DFT results

When CuCl (F-43m) is measured, the volume is 19.90 Å³/atom (diffraction). When nantokite (copper monochloride) is calculated with PBE+U, the cell volume per atom is 20.3 Å^3/atom.

We ran PET-OMAD-S+D3(BJ) (machine-learned potential) on triclinic Al2 Ga1 In1 Sb4 (P1) (Cm atomic arrangement with 54% mixed pairs) and found that its energy per atom referenced to the Cm-ordered phase with 46% unlike pairs is 1.766 meV/atom.

When FePt (Imm2) is calculated with DFT-PBEsol, the maximum distance from Pt to its first-shell neighbors is 2.772 Å.

When hexagonal ordered NiS0.5Te0.5 (P-6m2) is calculated with DFT-PBE, the D_calc is 7.140 g/cm^3, the avg. NN distance r_NN is 2.501 Å, the lattice constant a is 3.760 Å and the Ni-site bond length averaged over the 7 nearest neighbours is 2.528 Å.